Zr6HfN7 (R-3m), pressure: 6 GPa by r2SCAN → unit-cell parameter a 3.209 angstrom, c lattice constant 55.26 angstrom, crystal density 8.329 g/cc, avg. NN distance rNN 2.264 angstrom, min. Hf–1NN distance 2.233 angstrom, longest Hf–X distance (X = first-shell neighbor) 2.233 angstrom
Y3RuPb3Ge2 (P-62m) by PBEsol → mean density of states in a window of roughly ±0.2 eV centred on EF 0.495 states/eV per atom, C11 90.19 GPa, C12 97.71 GPa, C13 50.58 GPa, C33 133.5 GPa, C44 28.14 GPa
Zr3S3Se2Te (P3m1), (0001) in-plane biaxial strain of +1.6% by sX-LDA → theoretical VBM–CBM gap 0.0 eV
Cu2InGaTe4 (Pmm2) by MS1 (remark: doubtful: the gap is so narrow that the bands may be crossed or inverted) → theoretical VBM–CBM gap 0.0 eV; vs experimental value: Cu2InGaTe4 (alloy, I-42d): band gap 1.27 eV (film, optical absorption)